Calculated properties

| crystal | symmetry | case | method | result | experiment |
|---|---|---|---|---|---|
| tetragonal NiPtAl2 | P4/mmm, No. 123 | - | DFT (r2SCAN) | a 4.057 Å; c 3.207 Å; mass density 9.682 g/cm3; mean nearest-neighbor separation 2.586 Å | - |
| monoclinic Hf2SnSSe5 | Cm, No. 8 | +3% uniaxial strain along [010] | r2SCAN+D3(BJ) | a 6.488 Å; unit-cell parameter b 11.59 Å; c 6.192 Å; mass density 6.438 g/cm3; mean nearest-neighbor separation 2.625 Å; distance from hafnium to the closest atom in its first coordination shell 2.539 Å | - |
| orthorhombic MgCu2SiS4 | Pmn2_1, No. 31 | +0.5% biaxial strain in the (001) plane | DFT (r2SCAN) | a 7.581 Å; unit-cell parameter b 6.438 Å; c 6.148 Å; mass density 3.406 g/cm3; mean nearest-neighbor separation 2.218 Å; distance from copper to the closest atom in its first coordination shell 2.290 Å | MgCu2SiS4 (Pmn21): a = 7.563, b = 6.448, c = 6.179 Å (single crystal, single-crystal X-ray diffraction, on the paper's own axes); unstrained MgCu2SiS4 (orthorhombic, Pmn21): density = 3.392 g/cm³ (from X-ray cell) |
| orthorhombic bismuth oxysulfide | Pnnm, No. 58 | +1% uniaxial strain along [001] | hybrid DFT (HSE06) | a 3.904 Å; unit-cell parameter b 11.90 Å; c 3.873 Å; mass density 8.898 g/cm3; mean nearest-neighbor separation 2.347 Å; distance from sulfur to the closest atom in its first coordination shell 2.985 Å | Bi2O2S (Pnnm): a = 3.874 Å (X-ray diffraction, on the paper's own axes) |
| MgZnO2 | I41/amd | -1.6% uniaxial strain along [001] | DFT (r2SCAN) | a 4.250 Å; c 8.380 Å; mass density 5.339 g/cm3; mean nearest-neighbor separation 2.078 Å; distance from magnesium to the closest atom in its first coordination shell 2.062 Å; maximum first-shell Mg–neighbour separation r_max 2.125 Å | - |
| trigonal MgBeZn2Te4 | P3m1, No. 156 | - | DFT (r2SCAN) | a 4.284 Å; c 14.27 Å; mass density 4.939 g/cm3; mean nearest-neighbor separation 2.597 Å | - |
| rhombohedral GaAl3BAs5 | R3m, No. 160 | -1.5% biaxial strain in the (0001) plane | hybrid DFT (HSE06) | a 3.839 Å; c 48.50 Å; mass density 4.314 g/cm3; mean nearest-neighbor separation 2.323 Å; distance from arsenic to the closest atom in its first coordination shell 2.075 Å; maximum first-shell As–neighbour separation r_max 2.470 Å | - |
| trigonal SrCaSi4 | P-3m1, No. 164 | - | DFT (r2SCAN) | a 3.928 Å; c 10.08 Å; mass density 2.959 g/cm3; mean nearest-neighbor separation 2.640 Å | - |